Calculated properties

According to DFT (PBEsol), U$_2$Pd$_2$In (P4/mbm, #127) has a mean density of states in a window of roughly ±0.2 eV centred on E$_F$ of 2.807 states/eV per atom, a spin polarisation in the vicinity of the Fermi level of 69.42 % and a largest on-site spin moment of 1.971 μ_B. In experiments on it, the ordered moment is 1.6 μB (for U, 10 K, neutron diffraction). According to DFT (r2SCAN), the (110) facet of ScHfZn$_2$ (Fm$\bar{3}$m, #225) (9.3 Å film) has a mean density of states in a window of roughly ±0.2 eV centred on E$_F$ of 0.887 states/eV per atom. According to DFT (r2SCAN), the (10$\bar{1}$0) facet of CoPt$_5$ (P$\bar{6}$2m, #189) (4.1 Å film) (remark: doubtful) has a mean density of states in a window of roughly ±0.2 eV centred on E$_F$ of 1.047 states/eV per atom and a spin polarisation in the vicinity of the Fermi level of -29.74 %. According to hybrid DFT (HSE06), the (11$\bar{2}$0) facet of Ni$_3$Ag$_3$Sn$_2$ (R$\bar{3}$m, #166) (6.5 Å film) (remark: doubtful) has a mean density of states in a window of roughly ±0.2 eV centred on E$_F$ of 0.279 states/eV per atom. At the DFT (PBEsol) level, the (010) facet of LaY$_5$Bi$_6$ (C2/m, #12) (13.4 Å film) shows a mean density of states in a window of roughly ±0.2 eV centred on E$_F$ of 0.312 states/eV per atom. At the SOGGA level, Ni$_3$Te$_2$Se$_4$ (C2/m, #12) shows a mean density of states in a window of roughly ±0.2 eV centred on E$_F$ of 0.562 states/eV per atom. At the optB88-vdW level, the (001) facet of Hf$_2$Zr$_2$Nb$_3$N$_7$ (C2/m, #12) (14.0 Å film) shows a mean density of states in a window of roughly ±0.2 eV centred on E$_F$ of 0.343 states/eV per atom. At the DFT (PBEsol) level, the (101) facet of Ti$_3$Fe$_2$Ga (P4/mmm, #123) (8.3 Å film) shows a mean density of states in a window of roughly ±0.2 eV centred on E$_F$ of 0.796 states/eV per atom. According to DFT (PBEsol), the (010) facet of V$_3$Se$_4$ (C2/m, #12) (6.7 Å film) (remark: not the ground state; doubtful) has a mean density of states in a window of roughly ±0.2 eV centred on E$_F$ of 0.653 states/eV per atom, a spin polarisation in the vicinity of the Fermi level of 48.10 % and a largest on-site spin moment of 1.913 μ_B. At the DFT-LDA level, the (010) facet of Ca$_3$Ga$_2$Ge$_2$ (Immm, #71) (4.4 Å film) shows a mean density of states in a window of roughly ±0.2 eV centred on E$_F$ of 0.896 states/eV per atom. At the DFT-LDA level, a (110)-oriented film of Sc$_3$GaO (about 13 Å thick (on the ordered crystal's own axes), with Bi for the outermost Sc) shows a mean density of states in a window of roughly ±0.2 eV centred on E$_F$ of 0.458 states/eV per atom. At the r2SCAN+SOC level, the (11$\bar{2}$0) facet of TaTi$_2$C$_3$ (P$\bar{3}$m1, #164) (9.2 Å film) shows a mean density of states in a window of roughly ±0.2 eV centred on E$_F$ of 0.363 states/eV per atom. According to DFT (PBEsol), RuN2 (Pnnm) has a mean density of states in a window of roughly ±0.2 eV centred on E$_F$ of 0.379 states/eV per atom. At the MS1 level, the (110) facet of NbCo$_4$Al$_5$ (P4/mmm, #123) (6.0 Å film) shows a mean density of states in a window of roughly ±0.2 eV centred on E$_F$ of 0.804 states/eV per atom. At the HSE06+D3(BJ) level, a sheet of TaSn3S8 (C2/m) (1 layer) shows a mean density of states in a window of roughly ±0.2 eV centred on E$_F$ of 0.116 states/eV per atom. At the hybrid DFT (HSE06) level, Zr$_5$Fe$_4$Co (P4/mmm, #123) shows a mean density of states in a window of roughly ±0.2 eV centred on E$_F$ of 0.513 states/eV per atom, a spin polarisation in the vicinity of the Fermi level of -3.89 % and a largest on-site spin moment of 2.426 μ_B. At the BLYP level, LaIrGa$_3$ (I4mm, #107) shows a mean density of states in a window of roughly ±0.2 eV centred on E$_F$ of 0.588 states/eV per atom. According to DFT (PBEsol), the (11$\bar{2}$0) facet of CaVGe$_3$ (P6$_3$/mmc, #194) (9.2 Å film) has a mean density of states in a window of roughly ±0.2 eV centred on E$_F$ of 0.499 states/eV per atom, a spin polarisation in the vicinity of the Fermi level of 5.07 % and a largest on-site spin moment of 0.811 μ_B. According to DFT (r2SCAN), a (010)-oriented film of Hf$_2$S$_3$ (about 11 Å thick, with Se for the outermost S) has a mean density of states in a window of roughly ±0.2 eV centred on E$_F$ of 0.358 states/eV per atom. At the hybrid DFT (HSE06) level, the (100) facet of IrAl$_3$ (Pnma, #62) (10.6 Å film) shows a mean density of states in a window of roughly ±0.2 eV centred on E$_F$ of 0.348 states/eV per atom. According to DFT (r2SCAN), Y$_3$PtAl$_3$Ge$_2$ (P$\bar{6}$2m, #189) has a mean density of states in a window of roughly ±0.2 eV centred on E$_F$ of 0.400 states/eV per atom. According to LDA+SOC, the (001) facet of Pt$_2$Cu (I4/mmm, #139) (22.3 Å film) has a mean density of states in a window of roughly ±0.2 eV centred on E$_F$ of 1.115 states/eV per atom. According to DFT (r2SCAN), the (110) facet of TiIr$_4$Al$_5$ (P4/mmm, #123) (4.2 Å film) has a mean density of states in a window of roughly ±0.2 eV centred on E$_F$ of 0.703 states/eV per atom. At the DFT (PBEsol) level, the (110) surface of MgTiZn2 (Fm-3m) (8.9 Å film) (remark: doubtful) shows a mean density of states in a window of roughly ±0.2 eV centred on E$_F$ of 0.798 states/eV per atom. According to BEEF-vdW, the (110) surface of TiTaMo3 (Fmm2) (10.4 Å film) (remark: doubtful: the average over energy may be far from the value at the Fermi level itself, and can even change the other way) has a mean density of states in a window of roughly ±0.2 eV centred on E$_F$ of 1.024 states/eV per atom. At the SCAN+rVV10 level, the (10$\bar{1}$1) facet of Ag$_4$Sn$_2$Se$_5$ (R$\bar{3}$m, #166) (7.2 Å film) shows a mean density of states in a window of roughly ±0.2 eV centred on E$_F$ of 0.532 states/eV per atom. According to DFT (PBEsol), a (100)-oriented film of Mn$_2$Pt$_5$Zn (about 8 Å thick ({110} on the underlying cubic axes)) has a mean density of states in a window of roughly ±0.2 eV centred on E$_F$ of 0.768 states/eV per atom, a spin polarisation in the vicinity of the Fermi level of 21.29 % and a largest on-site spin moment of 4.029 μ_B. At the DFT (r2SCAN) level, a (100)-oriented film of HfAgZn (about 8 Å thick (on the ordered crystal's own axes)) shows a mean density of states in a window of roughly ±0.2 eV centred on E$_F$ of 0.777 states/eV per atom. At the hybrid DFT (HSE06) level, Ag4Cu5 (P-1) shows a mean density of states in a window of roughly ±0.2 eV centred on E$_F$ of 0.223 states/eV per atom. At the DFT-LDA level, PdAg$_5$Sn$_2$ (P3m1, #156) shows a mean density of states in a window of roughly ±0.2 eV centred on E$_F$ of 0.324 states/eV per atom. According to hybrid DFT (HSE06), Nb$_8$Fe (Fmmm, #69) has a mean density of states in a window of roughly ±0.2 eV centred on E$_F$ of 0.796 states/eV per atom. At the TM level, BaPdCuGa (R3m, #160) shows a mean density of states in a window of roughly ±0.2 eV centred on E$_F$ of 0.649 states/eV per atom and an average Fermi velocity of 4.847 10⁵ m/s.